First-principles data

Task: estimate the MACE-MPA-0+D3(BJ) (machine-learned potential) result for HfPtS2Se2 (P2/m) (remark: without LO-TO splitting).
Answer: top optical phonon 305 cm⁻¹

Task: estimate the DFT (r2SCAN) result for rhombohedral LaFeAl$_2$O$_6$ (R32) (remark: not the ground state).
Answer: mean electron mass 1.62 electron masses

Q: What does DFT-PBEsol give for anatase-type ZrO2 (I41/amd)?
A: The density is 4.806 g/cm³, the mean distance to the nearest neighbour is 2.065 Å, the lattice constant a is 3.999 Å, the lattice constant c is 10.65 Å and the shortest distance from Zr to another atom is 2.065 Å.
Experiment gives ZrO2 (monoclinic, P21/c) a density of 5.65 g/cm³.

Q: What does DFT (LDA) give for a freestanding sheet of Bi$_2$S$_3$ (-1% biaxial strain in its plane)?
A: The mean electron mass is 0.14 electron masses.

Q: What does DFT-PBE give for Hf2TiSiO8 (I-4m2) (+3.6% shear strain between [110] and [001])?
A: The calculated band gap is 3.7 eV.

Q: What does DFT-PBE give for MgZn3S3Se (R3m)?
A: The hole mass (harmonic mean over directions) is 0.411 m_e.

Q: What does hybrid DFT (HSE06) give for SrHfO3 (Pm-3m) (at 20 GPa)?
A: The calculated band gap is 5.5 eV.
Measurements on SrHfO3 (cubic perovskite, Pm-3m) at ambient pressure find a band gap of 6.1 eV.

Task: estimate the DFT-PBEsol result for tetragonal ordered GaP$_{0.5}$Sb$_{0.5}$ (P$\bar{4}$m2) (+2% biaxial strain in the (001) plane).
Answer: energy relative to the unstrained cell 6.276 meV/atom and mean in-plane stress, positive in tension 2.001 GPa

Q: What does EAM (force field) give for Ru (-1.6% biaxial strain in the (10-10) plane) (remark: without LO-TO splitting)?
A: The top optical phonon is 295 cm⁻¹.

Task: estimate the DFT-PBE result for orthorhombic ordered In$_{0.75}$Ga$_{0.25}$Se (Cmmm).
Answer: calculated band gap 0.0 eV

Task: estimate the DFT-PBEsol result for tetragonal LuNi$_2$B$_2$C (I4/mmm) (+3% biaxial strain in the (001) plane).
Answer: strain normal to the (001) plane -3.091 %

Task: estimate the PET-MAD-S 1.6 (machine-learned potential) result for monoclinic ordered Zr$_{0.25}$Ti$_{0.75}$Si (P2$_1$/m) (+2.25% uniaxial strain along [010]).
Answer: energy relative to the unstrained cell 4.646 meV/atom and uniaxial stress, positive in tension 4.072 GPa

Task: estimate the PET-OMAD-S (machine-learned potential) result for trigonal YSc$_3$Al$_2$N$_6$ (P3m1) (P3m1 order with 25% unlike pairs).
Answer: energy of formation -1.7 eV per atom

Q: What does DFT-PBE give for CaCu5-type GdCu$_5$?
A: The density of states at the Fermi level is 0.624 states/eV per atom and the spin polarisation near the Fermi level is 8.50 %.

Q: What does DFT-PBE give for orthorhombic Mn$_2$CoNi (Pmmm) (-1.2% biaxial strain in the (010) plane)?
A: The net moment is 0.0 μB per atom.

Q: What does r2SCAN+rVV10 give for tetragonal SnTa$_2$CGe$_2$ (I$\bar{4}$m2)?
A: The density of states within about 0.2 eV of the Fermi level is 0.569 states/eV per atom.

Task: estimate the HSE06@PBE result for γ-Ca$_2$SiO$_4$.
Answer: calculated band gap 6.0 eV

Q: What does DFT-PBEsol give for rock-salt GdN?
A: The volume is 15 Å³ per atom.
When it is measured, the volume is 15.62 Å³/atom (diffraction).

Q: What does HSE06@PBE give for defect chalcopyrite HgGa$_2$Se$_4$ (+0.75% uniaxial strain along [001])?
A: The calculated smallest direct gap is 1.793 eV.
Experimentally, unstrained HgGa2Se4 (thiogallate, I-4) has a smallest direct gap of 1.95 eV (300 K, optical).

Task: estimate the PET-OMat-S (machine-learned potential) result for monoclinic Fe$_9$CoPt$_2$ (P2/m).
Answer: volume 13 Å³ per atom

Task: estimate the DFT-PBE result for Ga4Al4N5P3 (Pm) (-1.5% uniaxial strain along [001]).
Answer: longest distance from Ga to its first shell of neighbours 2.293 Å and mean transverse strain 0.454 %

Task: estimate the DFT-PBE result for monoclinic TiWIn$_6$ (C2/m).
Answer: calculated band gap 0.0 eV

Q: What does GFN1-xTB (tight binding) give for rhombohedral Al$_4$P$_2$AsSb (R3m)?
A: The elastic constant C44 is 4.24 GPa, the Poisson's ratio (Hill average) is 0.414, the Vickers hardness (empirical estimate) is 1.922 GPa, the longitudinal speed of sound in a polycrystal is 5.021 km/s, the transverse speed of sound in a polycrystal is 1.926 km/s and the elastic Debye temperature is 231.5 K.

Q: What does MACE-MPA-0 (machine-learned potential) give for rhombohedral ordered Ba$_{0.5}$Ca$_{0.5}$F$_2$ (R$\bar{3}$m) (+0.75% biaxial strain in the (11-20) plane)?
A: The volume is 18 Å³ per atom.